First-principles data

We ran DFT-PBEsol on zinc blende GaN with As on 8.33% of the anion sites (stress-free, Ga48N44As4 cell) (remark: not checked against measurements) and found that its unit-cell parameter a is 4.589 Å. We ran DFT-r2SCAN on zirconium copper silicide (ZrCuSi₂) in #129 and found that its a-axis lattice constant is 3.689 Å and its length of lattice vector c is 9.088 Å. We ran DFT-r2SCAN on α′-Ag₃In and found that its a-axis lattice constant is 4.188 Å. Experimentally, it has a = 4.144 Å (diffraction). We ran DFT-PBEsol on planar-constrained hexagonal h-GaN with 50% of the cations replaced by Sc (lattice-matched in plane to wurtzite (0001), biaxially strained by -2%, one SQS supercell (Ga₂₄Sc₂₄N₄₈)) (remark: not checked against measurements) and found that its unit-cell parameter a is 3.313 Å and its unit-cell dimension along the c axis is 4.802 Å.